With hybrid DFT (HSE06), we obtain for Na3Sr3AsSb2 [P-62m] (at a pressure of 4.5 GPa) a frequency of the lowest Γ-point optical mode (negative values denote imaginary frequencies) of 96.21 cm-1.
With DFT (r2SCAN), we obtain for KRhF6 [R-3] a frequency of the lowest Γ-point optical mode (negative values denote imaginary frequencies) of -326.1 cm-1.
Calculations on ordered Ge0.25Si0.75 [I-42d] (+3% strain applied along the [100] axis) with MACE-MPA-0 (machine-learned potential) yield a frequency of the lowest Γ-point optical mode (negative values denote imaginary frequencies) of 123.7 cm-1.
Calculations on ZnCd4S2Te3 [R3m] with DFT-PBEsol yield a frequency of the lowest Γ-point optical mode (negative values denote imaginary frequencies) of 21.93 cm-1.
With PET-OMat-S (machine-learned potential), we obtain for Pt6AuAs [Fm-3m] a frequency of the lowest Γ-point optical mode (negative values denote imaginary frequencies) of -91.54 cm-1.
With DFT (r2SCAN), we obtain for ordered Cd0.5Zn0.5S [Pmn2_1] a frequency of the lowest Γ-point optical mode (negative values denote imaginary frequencies) of 45.13 cm-1, a κl,avg (300 K) of 9.549 W/(m·K) and a κl,avg (300 K, no isotope scattering) of 9.968 W/(m·K).
With PET-OMat-S (machine-learned potential), we obtain for TiWAl [Cmcm] a frequency of the lowest Γ-point optical mode (negative values denote imaginary frequencies) of 84.98 cm-1.
With DFT-PBEsol, we obtain for Lu2AsBi [R-3m] (+2.4% biaxial strain in (0001), no Poisson relaxation) a frequency of the lowest Γ-point optical mode (negative values denote imaginary frequencies) of 79.05 cm-1.
With DFT-PBEsol, we obtain for KNa2POS3 [Cm] (+4.5% biaxial strain in (001), no Poisson relaxation) a frequency of the lowest Γ-point optical mode (negative values denote imaginary frequencies) of 67.04 cm-1, an average electronic part of the relative permittivity of 3.341 and an isotropically averaged refractive index n(λ → ∞) of 1.828.
Calculations on ordered In0.2Al0.8P [R3m] with DFT-PBEsol yield a frequency of the lowest Γ-point optical mode (negative values denote imaginary frequencies) of 51.11 cm-1.
Calculations on rubidium tin mercury telluride (Rb2SnHg2Te4) [C2/m] with DFT-PBEsol yield a frequency of the lowest Γ-point optical mode (negative values denote imaginary frequencies) of 27.52 cm-1.
With DFT (r2SCAN), we obtain for InAl2BN4 [P-42m] a frequency of the lowest Γ-point optical mode (negative values denote imaginary frequencies) of 214.9 cm-1, a κl,avg (300 K) of 42.49 W/(m·K), a lattice thermal conductivity perpendicular to the c axis at 300 K of 45.05 W/(m·K), a c-axis κ_lat at 300 K of 37.37 W/(m·K) and a κl,avg (300 K, no isotope scattering) of 42.84 W/(m·K).
With PET-OMat-S (machine-learned potential), we obtain for intermetallic Ir2Cu2Ni [R-3m] (lattice parameters set to Ir2Cu2Pd values) a frequency of the lowest Γ-point optical mode (negative values denote imaginary frequencies) of 56.00 cm-1.
Calculations on orthorhombic SnSe [Pnma] (-1.6% strain applied along the [100] axis) with DFT (LDA) yield a frequency of the lowest Γ-point optical mode (negative values denote imaginary frequencies) of 36.43 cm-1.
With PET-OMat-S (machine-learned potential), we obtain for tungsten arsenide (WAs2) [C2/m] (biaxial ε∥ = +1.2%, (010) plane) a frequency of the lowest Γ-point optical mode (negative values denote imaginary frequencies) of 123.3 cm-1.
With hybrid DFT (HSE06), we obtain for intermetallic TiNb2Al9 [Fmmm] (at a pressure of 10 GPa) a frequency of the lowest Γ-point optical mode (negative values denote imaginary frequencies) of 141.5 cm-1.
With PET-MAD-S 1.6 (machine-learned potential), we obtain for yttrium silicide (YSi2) [P6/mmm] (-0.8% strain applied along the [0001] axis) a frequency of the lowest Γ-point optical mode (negative values denote imaginary frequencies) of 178.6 cm-1.
Calculations on copper mercury indium telluride (CuHg2InTe4) [Cm] with DFT (r2SCAN) yield a frequency of the lowest Γ-point optical mode (negative values denote imaginary frequencies) of 19.66 cm-1.
Calculations on intermetallic Ta3Cr2 [R-3m] with DFT (r2SCAN) yield a frequency of the lowest Γ-point optical mode (negative values denote imaginary frequencies) of 142.5 cm-1.
With DFT (r2SCAN), we obtain for lithium thallium sulfide (LiTlS) [P3m1] a frequency of the lowest Γ-point optical mode (negative values denote imaginary frequencies) of 100.8 cm-1, an average electronic part of the relative permittivity of 5.915 and an isotropically averaged refractive index n(λ → ∞) of 2.432.
Calculations on lithium platinum oxide (Li2PtO3) [C2/m] (at a pressure of 5 GPa) with r2SCAN+D3(BJ) yield a frequency of the lowest Γ-point optical mode (negative values denote imaginary frequencies) of 163.0 cm-1, an average electronic part of the relative permittivity of 5.077 and an isotropically averaged refractive index n(λ → ∞) of 2.253.
With Stillinger-Weber (force field), we obtain for Cd7Se5Te2 [R3m] a frequency of the lowest Γ-point optical mode (negative values denote imaginary frequencies) of 26.22 cm-1.
Calculations on magnesium beryllium zinc telluride (MgBeZn2Te4) [R3m] (biaxial ε∥ = -2.4%, (10-10) plane) with DFT (r2SCAN) yield a frequency of the lowest Γ-point optical mode (negative values denote imaginary frequencies) of 31.69 cm-1.
Calculations on PbSnSeTe [R3m] with DFT-PBEsol yield a frequency of the lowest Γ-point optical mode (negative values denote imaginary frequencies) of 40.04 cm-1, a κl,avg (300 K) of 1.274 W/(m·K), a lattice thermal conductivity perpendicular to the c axis at 300 K of 1.272 W/(m·K), a c-axis κ_lat at 300 K of 1.278 W/(m·K) and a κl,avg (300 K, no isotope scattering) of 1.278 W/(m·K). Measurements on PbSnSeTe (alloy, Fm-3m) find a thermal conductivity of 0.55 W/(m K) (295 K, less the electrons' part, laser flash).
With DFT (r2SCAN), we obtain for L12 AuCu3 [Pm-3m] a frequency of the lowest Γ-point optical mode (negative values denote imaginary frequencies) of 119.7 cm-1.
Calculations on SrSb2SnO6 [R3] (+4.5% strain applied along the [0001] axis) with DFT (r2SCAN) (remark: doubtful) yield a frequency of the lowest Γ-point optical mode (negative values denote imaginary frequencies) of 59.16 cm-1, an average electronic part of the relative permittivity of 3.458, an isotropically averaged refractive index n(λ → ∞) of 1.860 and a linear birefringence (e-ray index minus o-ray index) of -0.029.
With hybrid DFT (HSE06), we obtain for intermetallic VPd7 [I4/mmm] (-1% strain applied along the [110] axis) a frequency of the lowest Γ-point optical mode (negative values denote imaginary frequencies) of 80.20 cm-1.
Calculations on tantalum tin selenide (TaSnSe2) [P-6m2] with hybrid DFT (HSE06) yield a frequency of the lowest Γ-point optical mode (negative values denote imaginary frequencies) of 32.13 cm-1.
With DFT (r2SCAN), we obtain for CsCl-type RuSi [Pm-3m] (-3.6% strain applied along the [111] axis) a frequency of the lowest Γ-point optical mode (negative values denote imaginary frequencies) of 201.0 cm-1.
With PET-OMat-S (machine-learned potential), we obtain for intermetallic Nb6NiPt [Pm-3] a frequency of the lowest Γ-point optical mode (negative values denote imaginary frequencies) of 114.2 cm-1.
With DFT-PBEsol, we obtain for In4AlGaAs4Sb2 [P1] a frequency of the lowest Γ-point optical mode (negative values denote imaginary frequencies) of 39.46 cm-1.
With DFT (r2SCAN), we obtain for copper tin sulfide (Cu2SnS3) [Imm2] (at a pressure of 6 GPa) a frequency of the lowest Γ-point optical mode (negative values denote imaginary frequencies) of 58.55 cm-1.